WRe4OsC3 in P63mc | a learned potential, quasi-harmonic to first order, on a structure that the potential relaxed and DFT didn't | coefficient of linear thermal expansion parallel to c at 300 K (machine learning force field) 4.6 ×10⁻⁶ K⁻¹
Fe32AsS31 in P4mm | derived from a Pourbaix diagram (r2SCAN, with tabulated energies of ions and oxides) | maximum aqueous decomposition free energy per iron atom between −0.2 and 0.2 V at pH 0 0.86 eV
Nb3NiSi2 in I4/mmm | r2SCAN | volume 15 Å³ per atom
CaTaWC in C2/m | r2SCAN | highest magnetic moment on any atom 0.06 μ_B | magnetization 0.00 T | abs((N_↑ − N_↓)/(N_↑ + N_↓)) at E_F 11 %
tricopper silicide in Pmmn | r2SCAN | formation energy -0.1 eV per atom [observed: Cu3Si (phase not stated): formation enthalpy = -13.6 kJ/mol]
tetragonal silicon disulfide | diffusion Monte Carlo on cohesion (with LDA's fixed nodes, against r2SCAN) | DMC correction to E_coh 0.02 eV per atom
InGeO in P2/m | r2SCAN | calculated density 5.89 g/cc | energy relative to competing phases 97 meV per atom | cohesive energy per atom 3.97 eV per atom
K8MnGa4Al3O16(OH)4 in P1 | r2SCAN | volume 14 Å³ per atom